Simulation summary

Formula & Symmetry & System & Method & Remark & Theoretical band gap E$_{g}$ [eV] & lab value \\
\hline
Sc2GaN3 & P21/m & - & DFT (r2SCAN) & - & 1.2 & - \\
gallium niobium oxide GaNbO$_{4}$ & Cmcm & at the lattice parameters of LuNbO$_{4}$ & DFT (r2SCAN) & - & 3.5 & - \\
SbNTe & P2$_{1}$/c & +3% (001) biaxial strain, out-of-plane dimension fixed & DD-RSH-CAM+SOC & - & 1.3 & - \\
C$_{2}$I$_{4}$S$_{2}$ & P2$_{1}$/c & - & HSE06+D3(BJ) & - & 2.5 & - \\
rhombohedral BaTiO3 & R3m & - & DD-PBE0 & - & 3.8 & BaTiO3 (tetragonal perovskite): band gap 3.2 eV (approximate value) \\
aluminum gallium nitride AlGaN$_{2}$ & R3m & biaxially strained by -0.8% in the (0001) plane & M06-HF & doubtful: the k-points may have missed a band edge, or a crossing of bands & 10.2 & - \\
SnGeSeTe & P2$_{1}$/m & +1% strain applied along the [010] axis & optB88-vdW & - & 0.5 & - \\
Be2Sn2P3As & C2 & +2.4% biaxial strain in the (001) plane & DFT (r2SCAN) & - & 1.0 & - \\
Nb$_{2}$IrCo$_{3}$ intermetallic & R$\bar{3}$m & at the lattice parameters of Zr$_{2}$IrCo$_{3}$ & PBEsol+SOC & - & 0.0 & - \\
Sc$_{2}$Te$_{2}$Se & Cc & [010], [001] shear strain component = +1.5% & evGW0@r2SCAN & - & 1.7 & - \\
WPtAu intermetallic & I4mm & - & hybrid DFT (HSE06) & - & 0.0 & - \\
ruthenium cobalt gallium germanide RuCoGaGe & F$\bar{4}$3m & - & hybrid DFT (HSE06) & - & 0.0 & - \\
L12 Ni3Sn & Pm-3m & +1.6% uniaxial strain along [001], other dimensions held & HISS & - & 0.0 & unstrained Ni3Sn (P63/mmc): band gap 0 eV (a metal, no gap) \\
gallium aluminum phosphide Ga$_{3}$AlP$_{4}$ & R3m & - & hybrid DFT (HSE06) & - & 2.3 & - \\
Mg2CdTe3 & Cc & - & DD-PBE0 & - & 2.9 & - \\
P & R$\bar{3}$m & at p = 6 GPa & DFT (LDA) & - & 0.3 & P (black phosphorus, Cmce) at ambient pressure: band gap 0.3 eV (bulk) \\
ScRhAu$_{2}$ intermetallic & P4/mmm & - & TM & - & 0.0 & - \\
scandium copper oxide ScCuO$_{2}$ & C2/m & - & hybrid DFT (HSE06) & - & 3.6 & ScCuO2 (3-layer polytype, R-3m): optical gap 3.88 eV (powder, UV-vis absorption spectra) \\
InAl$_{3}$P$_{3}$Bi & P3m1 & at p = 1.5 GPa & N12 & - & 0.0 & - \\
MgScNO & P4/mmm & at p = 10 GPa & DFT (PBEsol) & - & 0.7 & - \\
SrNi$_{2}$Cd intermetallic & R$\bar{3}$m & - & DFT (LDA) & - & 0.0 & - \\
Sc4S3O4 & Amm2 & - & RS-DDH & - & 2.6 & - \\
Cd$_{2}$Zn$_{2}$STe$_{3}$ & Pm & at the lattice parameters of Hg$_{2}$Zn$_{2}$STe$_{3}$ & hybrid DFT (HSE06) & - & 0.9 & - \\
ZrAuIn intermetallic & F$\bar{4}$3m & - & TASK & - & 0.7 & - \\